Computed values

Within DFT (PBEsol), Ir2NiGa (P4/mmm) is found to have a unit-cell parameter a of 4.182 angstrom, a unit-cell parameter c of 2.956 angstrom, a crystal density of 16.47 g/cm^3 and an average nearest-neighbour interatomic distance of 2.561 angstrom.
Within r2SCAN meta-GGA, AlBN2 (Pmc21) (+0.5% biaxial strain in the (001) plane) is found to have a unit-cell parameter a of 2.839 angstrom, a unit cell dimension b of 5.028 angstrom, a unit-cell parameter c of 4.542 angstrom, a crystal density of 3.371 g/cm^3, an average nearest-neighbour interatomic distance of 1.663 angstrom and a shortest bond length from B to its first coordination sphere of 1.559 angstrom.
TiVSi2 (Immm) was studied in DFT (PBEsol), where its unit-cell parameter a equals 3.418 angstrom, its unit cell dimension b equals 4.222 angstrom, its unit-cell parameter c equals 7.431 angstrom, its crystal density equals 4.800 g/cm^3 and its average nearest-neighbour interatomic distance equals 2.517 angstrom.
Experimentally, Gd2O2S (P-3m1) has a = 3.853, c = 6.666 Å (293 K, diffraction) and a density of 7.3 g/cm³ (Tb-activated phosphor). Within DFT (PBEsol), hexagonal Gd2O2S (P-3m1) is found to have a unit-cell parameter a of 3.818 angstrom, a unit-cell parameter c of 6.595 angstrom, a crystal density of 7.551 g/cm^3, an average nearest-neighbour interatomic distance of 2.402 angstrom and a mean interatomic distance between sulfur and its 6 nearest neighbouring atoms of 2.879 angstrom.
Sc6AlGaSi4 (C2/m) (-0.8% biaxial strain in the (001) plane) was studied in r2SCAN meta-GGA, where its unit-cell parameter a equals 5.554 angstrom, its unit cell dimension b equals 14.21 angstrom, its unit-cell parameter c equals 5.609 angstrom, its crystal density equals 3.596 g/cm^3, its average nearest-neighbour interatomic distance equals 2.716 angstrom and its shortest bond length from Al to its first coordination sphere equals 2.680 angstrom.
Within HSE06 hybrid DFT, Li2ClBr (P-4m2) is found to have a unit-cell parameter a of 4.015 angstrom, a unit-cell parameter c of 5.650 angstrom, a crystal density of 2.356 g/cm^3, an average nearest-neighbour interatomic distance of 2.426 angstrom and a mean interatomic distance between lithium and its 4 nearest neighbouring atoms of 2.456 angstrom.
In the lab, unstrained YPtSb (MgAgAs type, F-43m) shows a = 6.538 Å. Within r2SCAN meta-GGA, half-Heusler YPtSb (-1.5% uniaxial strain parallel to [111]) is found to have a unit-cell parameter a of 6.571 angstrom, a crystal density of 9.499 g/cm^3, an average nearest-neighbour interatomic distance of 2.816 angstrom, a shortest bond length from Y to its first coordination sphere of 2.828 angstrom, a longest Y–neighbour distance in the first coordination sphere of 2.851 angstrom and an average transverse strain of 0.440 %.
Within r2SCAN meta-GGA, CaLaZnIn (F-43m) is found to have a unit-cell parameter a of 7.646 angstrom, a crystal density of 5.337 g/cm^3 and an average nearest-neighbour interatomic distance of 3.311 angstrom.
Experimentally, V2B3 (Cmcm) has a = 3.06, b = 18.429, c = 2.984 Å (diffraction, on the paper's own axes). V2B3 (Cmcm) (+2% biaxial strain in the (001) plane) was studied in r2SCAN meta-GGA, where its unit-cell parameter a equals 3.082 angstrom, its unit cell dimension b equals 18.70 angstrom, its unit-cell parameter c equals 2.949 angstrom, its crystal density equals 5.247 g/cm^3, its average nearest-neighbour interatomic distance equals 1.955 angstrom and its shortest bond length from B to its first coordination sphere equals 1.723 angstrom.
Al3PSb2 (P3m1) (-1.6% uniaxial strain parallel to [0001]) was studied in r2SCAN meta-GGA, where its unit-cell parameter a equals 4.217 angstrom, its unit-cell parameter c equals 20.33 angstrom, its crystal density equals 3.769 g/cm^3, its average nearest-neighbour interatomic distance equals 2.511 angstrom, its shortest bond length from Sb to its first coordination sphere equals 2.611 angstrom and its longest Sb–neighbour distance in the first coordination sphere equals 2.644 angstrom.
When unstrained Al4C3 (D71, R-3m) is measured, a = 3.33, c = 24.94 Å. When unstrained Al4C3 (hexagonal, R-3m) is measured, the density is 2.95 g/cm³ (298 K). rhombohedral Al4C3 (R-3m) (-1% biaxial strain in the (10-10) plane) was studied in r2SCAN meta-GGA, where its unit-cell parameter a equals 3.339 angstrom, its unit-cell parameter c equals 24.68 angstrom, its crystal density equals 3.033 g/cm^3, its average nearest-neighbour interatomic distance equals 1.948 angstrom, its shortest bond length from Al to its first coordination sphere equals 1.899 angstrom and its longest Al–neighbour distance in the first coordination sphere equals 2.178 angstrom.
Na2TlInF6 (R3) was studied in r2SCAN meta-GGA, where its unit-cell parameter a equals 5.886 angstrom, its unit-cell parameter c equals 15.90 angstrom, its crystal density equals 5.005 g/cm^3, its average nearest-neighbour interatomic distance equals 2.176 angstrom, its shortest bond length from In to its first coordination sphere equals 2.079 angstrom and its longest In–neighbour distance in the first coordination sphere equals 2.104 angstrom.
NbWTi2Si4 (Pmm2) was studied in r2SCAN meta-GGA, where its unit-cell parameter a equals 3.009 angstrom, its unit cell dimension b equals 8.053 angstrom, its unit-cell parameter c equals 4.992 angstrom, its crystal density equals 6.656 g/cm^3 and its average nearest-neighbour interatomic distance equals 2.613 angstrom.
Within r2SCAN meta-GGA, In2GaAs2Sb (P3m1) (-1.6% uniaxial strain parallel to [0001]) is found to have a unit-cell parameter a of 4.340 angstrom, a unit-cell parameter c of 10.48 angstrom, a crystal density of 5.543 g/cm^3, an average nearest-neighbour interatomic distance of 2.580 angstrom, a shortest bond length from Ga to its first coordination sphere of 2.442 angstrom and a longest Ga–neighbour distance in the first coordination sphere of 2.594 angstrom.
Within r2SCAN meta-GGA, In2Ga3P4Sb (R3m) is found to have a unit-cell parameter a of 4.082 angstrom, a unit-cell parameter c of 50.15 angstrom, a crystal density of 4.711 g/cm^3 and an average nearest-neighbour interatomic distance of 2.440 angstrom.
Al4BAs3Sb2 (R3m) (at 0.5 GPa) was studied in r2SCAN meta-GGA, where its unit-cell parameter a equals 4.040 angstrom, its unit-cell parameter c equals 49.94 angstrom, its crystal density equals 4.143 g/cm^3, its average nearest-neighbour interatomic distance equals 2.408 angstrom, its shortest bond length from As to its first coordination sphere equals 2.074 angstrom and its longest As–neighbour distance in the first coordination sphere equals 2.466 angstrom.